First-principles data

DFT (r2SCAN) gives the Ti-W-Co compound Ti$_{5}$WCo$_{4}$ (P4/mmm, #123) (at 4 GPa) a density of states within about 0.2 eV of the Fermi energy of 0.959 states/eV per atom.
DFT-PBEsol predicts that TaCoIrAl5 (Pmm2) has a density of states within about 0.2 eV of the Fermi energy of 0.490 states/eV per atom, a G$_{Hill}$ of 82.76 GPa, an E$_{Hill}$ of 212.0 GPa, a polycrystalline Poisson's ratio ν (Hill average) of 0.281, a polycrystalline longitudinal sound velocity of 5.722 km s⁻¹ and a polycrystalline shear wave velocity of 3.159 km s⁻¹.
DFT-PBEsol predicts that the Mn-Fe-Sn compound Mn$_{2}$Fe$_{3}$Sn$_{3}$ (Pmmm, #47) has a density of states within about 0.2 eV of the Fermi energy of 0.879 states/eV per atom, a spin polarization near the Fermi level of -19.83 % and a largest atomic spin magnetic moment of 2.702 Bohr magnetons.
DFT-PBEsol predicts that the zirconium ruthenium silicide Zr$_{4}$RuSi$_{4}$ (C2/m, #12) (+2.4% shear, axes [010] and [001]) has a density of states within about 0.2 eV of the Fermi energy of 0.482 states/eV per atom, a strain energy E$_{s}$ of 4.606 meV/atom and a σ$_{shear}$ of 3.655 GPa.
OFR2 predicts that the Zr-Pt-Cu compound Zr$_{4}$PtCu (I422, #97) has a density of states within about 0.2 eV of the Fermi energy of 1.062 states/eV per atom.
HSEsol gives Pt6CdAl (P4/mmm) (on the lattice of Pt6InAl) a density of states within about 0.2 eV of the Fermi energy of 0.549 states/eV per atom.
SG4 predicts that C11b MoGe$_{2}$ (under biaxial strain of -2.4% in the (100) plane) has a density of states within about 0.2 eV of the Fermi energy of 0.204 states/eV per atom, a mean Fermi speed of 4.034 10⁵ m/s, a strain energy E$_{s}$ of 22.38 meV/atom and a mean in-plane stress σ$_{∥}$ (positive = tensile) of -10.38 GPa.
DFT (r2SCAN) gives the Pt-Cu-Al compound Pt$_{2}$CuAl (P2/m, #10) (uniaxially strained by -2% along [001]) a density of states within about 0.2 eV of the Fermi energy of 0.448 states/eV per atom, a mean Fermi speed of 5.341 10⁵ m/s, a strain energy E$_{s}$ of 1.679 meV/atom and a stress along the uniaxial loading direction (positive for tension) of -1.093 GPa.
vdW-DF-cx+SOC gives the Fe-Rh-Al compound FeRh$_{3}$Al$_{2}$ (P4/mmm, #123) a density of states within about 0.2 eV of the Fermi energy of 0.519 states/eV per atom, a largest atomic spin magnetic moment of 3.089 Bohr magnetons and a max. abs. orbital moment on a single atom of 0.050 Bohr magnetons.
DFT-PBEsol predicts that the Pt-Al compound Pt$_{7}$Al$_{3}$ (C2/m, #12) has a density of states within about 0.2 eV of the Fermi energy of 0.439 states/eV per atom.
LDA (VWN) gives the Ba-Ca-Bi compound BaCaBi (P4/nmm, #129) (constrained to the BaCaSb lattice) a density of states within about 0.2 eV of the Fermi energy of 1.661 states/eV per atom.
r²SCAN+rVV10 predicts that NiPd4In (Cmmm) has a density of states within about 0.2 eV of the Fermi energy of 0.658 states/eV per atom, a spin polarization near the Fermi level of -46.04 % and a largest atomic spin magnetic moment of 0.843 Bohr magnetons.
DFT (r2SCAN) gives the hafnium tantalum silicide HfTa$_{2}$Si$_{2}$ (P4/mbm, #127) a density of states within about 0.2 eV of the Fermi energy of 0.189 states/eV per atom.
DFT-PBEsol predicts that the Mg-Cu-Bi compound Mg$_{3}$Cu$_{3}$Bi$_{4}$ (P$\bar{4}$3m, #215) (remark: doubtful) has a density of states within about 0.2 eV of the Fermi energy of 0.365 states/eV per atom.
hybrid DFT (HSE06) predicts that the U-Ni-Al compound UNi$_{2}$Al$_{3}$ (P6/mmm, #191) (remark: not the ground state) has a density of states within about 0.2 eV of the Fermi energy of 0.425 states/eV per atom, a spin polarization near the Fermi level of 9.90 % and a largest atomic spin magnetic moment of 2.356 Bohr magnetons.
BEEF-vdW gives the Ni-Zn compound Ni$_{7}$Zn$_{3}$ (C2/m, #12) a density of states within about 0.2 eV of the Fermi energy of 0.939 states/eV per atom, a spin polarization near the Fermi level of -43.93 % and a largest atomic spin magnetic moment of 0.346 Bohr magnetons.
DFT-PBEsol predicts that B2 TiPt has a density of states within about 0.2 eV of the Fermi energy of 1.359 states/eV per atom and a mean Fermi speed of 4.073 10⁵ m/s.
DFT (r2SCAN) predicts that the Co-Ir-Al compound CoIrAl (F$\bar{4}$3m, #216) has a density of states within about 0.2 eV of the Fermi energy of 0.592 states/eV per atom, a mean Fermi speed of 3.096 10⁵ m/s, a spin polarization near the Fermi level of -56.24 % and a largest atomic spin magnetic moment of 2.129 Bohr magnetons.
OFR2 gives Zr$_{6}$GeSb (Pm$\bar{3}$, #200) a density of states within about 0.2 eV of the Fermi energy of 1.262 states/eV per atom.
Experiment gives HfC (Fm-3m) a shear modulus of 179 GPa (ceramic, 298 K, self-bonded sintered compact), a Young's modulus of 424.4 GPa (NaCl type, 298 K, sample density 11.94 g/cm3, not fully dense), a C11 of 500 GPa (B1 NaCl, 298 K), a C12 of 114 GPa (B1 NaCl, 298 K) and a C44 of 180 GPa. AM05 gives rocksalt HfC a density of states within about 0.2 eV of the Fermi energy of 0.143 states/eV per atom, a G$_{Hill}$ of 196.2 GPa, an E$_{Hill}$ of 468.6 GPa, an elastic constant C$_{11}$ of 555.1 GPa, an elastic constant C$_{12}$ of 105.4 GPa and an elastic constant C$_{44}$ of 179.1 GPa.
DFT (LDA) predicts that the copper cobalt gallium telluride CuCo$_{2}$GaTe$_{4}$ (I$\bar{4}$2m, #121) (remark: not the ground state; doubtful) has a density of states within about 0.2 eV of the Fermi energy of 0.899 states/eV per atom.
DFT (LDA) gives the Sr-Pd-Ag compound Sr$_{2}$Pd$_{2}$Ag (C2/c, #15) a density of states within about 0.2 eV of the Fermi energy of 0.313 states/eV per atom.
DFT-PBEsol predicts that the yttrium titanium nitride Y$_{4}$TiN$_{5}$ (I4/m, #87) has a density of states within about 0.2 eV of the Fermi energy of 0.179 states/eV per atom.
SCAN predicts that the Cu-In-Sn compound CuInSn (P4mm, #99) (at 1 GPa) has a density of states within about 0.2 eV of the Fermi energy of 0.374 states/eV per atom.